Calculated properties

| formula | space group | system | functional | remark | highest Γ-point phonon frequency [cm-1] | experimental value |
|---|---|---|---|---|---|---|
| B20 manganese monosilicide | - | +2.25% biaxial strain in the (001) plane, other dimensions held | PET-OMat-S (machine-learned potential) | without LO-TO splitting | 431 | unstrained MnSi (B20 cubic, P213): highest zone-centre phonon 450.9 cm⁻¹ (single crystal, 40 K, inelastic neutron scattering) |
| Ti | P6/mmm | -0.75% uniaxial strain along [0001] | HSEsol | without LO-TO splitting | 258 | - |
| LaCoP (lanthanum cobalt phosphide) | I41md | -0.8% biaxial strain in the (001) plane | PBEsol | without LO-TO splitting | 331 | - |
| CaLa2O4 | Fd-3m | - | SevenNet-l3i5+D3(BJ) (machine-learned potential) | without LO-TO splitting | 495 | - |
| La3O4Cl | P4/mmm | - | PET-MAD-S 1.6 (machine-learned potential) | without LO-TO splitting | 503 | - |
| WC-type molybdenum mononitride | P-6m2 | - | r²SCAN | without LO-TO splitting | 502 | - |
| SrPdH4 (strontium palladium hydride) | Immm | +1.5% shear strain between [001] and [100] | r²SCAN | without LO-TO splitting | 1962 | - |
| CsIn4Cl5 | I4/m | - | r²SCAN | without LO-TO splitting | 162 | - |